First-principles data

With PET-OMat-S (machine-learned potential), we obtain for Hf2TiMoC4 (space group C2/m) a heat of formation of -0.73 eV/atom.

With r²SCAN+rVV10, we obtain for a Hg atom occupying an Al lattice site (site 2 of 3) in GaAlP2 (space group P3m1, No. 156) (1 in 9) (remark: doubtful: it includes the strain energy of another functional's geometry) an energy of substitution of 2.72 eV.

With LDA, we obtain for NaCl-type SmO a highest spin moment of any atom of 6.061 Bohr magnetons.

With GGA-PBEsol, we obtain for epsilon-FeSi-type NiSi a cell volume per atom of 11.2 Å3/atom. Experimentally, NiSi (Pnma) has a volume of 12.10 Å³/atom (diffraction).

Calculations on SnGeSSe (space group R3m, No. 160) with r²SCAN yield a unit cell dimension a of 3.981 Å, a unit-cell edge length c of 21.55 Å, a volumetric mass density of 5.092 g cm⁻³, a mean NN distance of 2.675 Å and a minimum interatomic distance of 2.654 Å.

With r²SCAN, we obtain for a neutral Ti-site vacancy in ZrTiN (space group Cmmm, No. 65) (24-atom cell) a DOS within ~0.4 eV of E_F of 0.573 states/eV per atom.

Calculations on the (001) surface of Pd4Se (space group P-421c) (11.3 Å film) with LDA yield a DOS within ~0.2 eV of E_F of 0.663 states/eV per atom.

With r²SCAN+D3(BJ), we obtain for a neutral Zn-site vacancy (site 3 of 4) in CdZn2O3 (space group P3m1, No. 156) (48-atom cell) a net spin magnetic moment per cell of 2 Bohr magnetons and a highest spin moment of any atom of 0.430 Bohr magnetons.